{"compound": "Li3TaO4", "space_group": "Pmn21", "method": "DFT (r2SCAN)", "theoretical bandgap energy [eV]": 5.9, "measured": "Li3TaO4 (alloy, Fm-3m): band gap = 4.65 eV"}
{"compound": "Co4PtPd2Ni3", "space_group": "P4mm", "system": "pressure: 15 GPa", "method": "DFT (r2SCAN)", "near-Fermi-level density of states (DOS, window half-width ≈ 0.2 eV) [states/eV per atom]": 0.826, "spin polarization near E_F [%]": -62.07, "highest spin moment of any atom [Bohr magnetons]": 2.050}
{"compound": "In6Al2N3As5", "space_group": "R3m", "method": "PET-OMat-S (machine-learned potential)", "remark": "without LO-TO splitting", "highest phonon wavenumber at q = 0 (without LO–TO splitting) [cm⁻¹]": 670}
{"compound": "C16F8I2", "space_group": "P2_1/c", "system": "pressure: 8 GPa", "method": "DFT (LDA)", "hole eff. mass (directional harmonic avg.) [m0]": 1.527}
{"compound": "Y3Co2Sn3", "space_group": "C2/m", "method": "MACE-MPA-0 (machine-learned potential)", "remark": "without LO-TO splitting", "highest phonon wavenumber at q = 0 (without LO–TO splitting) [cm⁻¹]": 236}
{"compound": "α-As2Te3", "space_group": "C2/m", "method": "rev-vdW-DF2", "CBM effective mass [m0]": 0.17, "measured": "electron mass = 0.36 m_e (300 K)"}
{"compound": "IrCuAl2", "space_group": "Cmme", "system": "-2.4% strain along the [010] axis, no transverse cell relaxation", "method": "DFT (r2SCAN)", "mean nearest-neighbor separation [angstrom]": 2.516, "minimum first-shell coordination distance d_min of Al [angstrom]": 2.508, "d_max from Al to its first coordination shell [angstrom]": 3.116}
{"compound": "fcc Mo", "method": "r2SCAN-L", "near-Fermi-level density of states (DOS, window half-width ≈ 0.2 eV) [states/eV per atom]": 1.301, "mean Fermi speed [10⁵ m/s]": 5.247, "energy relative to bcc [meV/atom]": 443.6}